Simulation summary

PBE predicts that gamma-TiAl has an average volume per atom of 16.2 A^3/atom.
PET-OMAD-S (machine-learned potential) predicts that V6BC3 (Amm2) has an average volume per atom of 9.0 A^3/atom.
PBE+D3(BJ) gives NbMoS₃Se (P3m1) (+1% uniaxial strain parallel to [1-100]) an average volume per atom of 18.6 A^3/atom.
PBEsol gives Nd2BiO2 (I4/mmm) (+2% biaxial strain in the (001) plane) an average volume per atom of 21.5 A^3/atom.
PBE predicts that Hf₂Nb₅N₇ (C2/m) has an average volume per atom of 11.1 A^3/atom.
WC predicts that ordered Mg₀.₇₅Zn₀.₂₅S₀.₇₅Se₀.₂₅ (Pmm2) ((001) plane strained biaxially by -2%) has an average volume per atom of 22.5 A^3/atom.
PBEsol gives WMo₂C₃ (P-6m2) (+2% uniaxial strain parallel to [1-100]) an average volume per atom of 10.3 A^3/atom.
PBE predicts that AuCuSn₂ (Pnnm) has an average volume per atom of 21.7 A^3/atom.
r2SCAN gives ordered Pd₂Ge₀.₇₅Si₀.₂₅ (P-6m2) an average volume per atom of 14.8 A^3/atom.
PBEsol gives L11 NiCu an average volume per atom of 10.8 A^3/atom.
PET-OMAD-S (machine-learned potential) predicts that In₇PAs₃Sb₃ (Imm2) ((001) plane strained biaxially by -3%) has an average volume per atom of 29.6 A^3/atom.
PBE gives La2AgInSb4 (P-4m2) (at 1.5 GPa) an average volume per atom of 27.3 A^3/atom.
CHGNet 0.3.0 (machine-learned potential) predicts that CaRuO3 (Pnma) (+1.6% uniaxial strain along [100]) has an average volume per atom of 11.8 A^3/atom. When unstrained CaRuO3 (Pnma) is measured, the volume is 11.29 Å³/atom (diffraction).
r2SCAN predicts that layered LiNbO₂ has an average volume per atom of 9.5 A^3/atom. In experiments on LiNbO2 (P63/mmc), the volume is 9.66 Å³/atom (diffraction).
PBE predicts that ZrSnHf₂Si₄O₁₆ (Immm) has an average volume per atom of 10.4 A^3/atom.
MACE-MPA-0 (machine-learned potential) predicts that ordered Mg₀.₅Hg₀.₅Se (P3m1) has an average volume per atom of 29.1 A^3/atom.
PET-MAD-S 1.6 (machine-learned potential) gives InYAl₂N₄ (Pmm2) an average volume per atom of 12.7 A^3/atom.
RPBE predicts that CoAu₂Cu (C2/m) ((100) plane strained biaxially by -1%) has an average volume per atom of 15.4 A^3/atom.
MACE-MPA-0+D3(BJ) (machine-learned potential) gives Al₄NPAs₂ (I-4) an average volume per atom of 18.2 A^3/atom.
MACE-MPA-0 (machine-learned potential) predicts that CrTi₂VC₄ (C2/m) ((100) plane strained biaxially by +1.6%) has an average volume per atom of 9.4 A^3/atom.
rigid-ion Morse (force field) predicts that LiNbO3-type MnSnO₃ ((0001) plane strained biaxially by -1.5%) has an average volume per atom of 11.6 A^3/atom. Experimentally, unstrained MnSnO3 (R-3) has a volume of 12.02 Å³/atom (diffraction).
GFN1-xTB (tight binding) predicts that InB₅P₆ (P-62m) (at 2 GPa) has an average volume per atom of 16.3 A^3/atom.
PBE gives YVO₂Se₂ (P-4m2) (at 6 GPa) an average volume per atom of 18.0 A^3/atom.
SevenNet-l3i5 (machine-learned potential) predicts that La₂ScAlO₆ (P4/mbm) has an average volume per atom of 12.3 A^3/atom.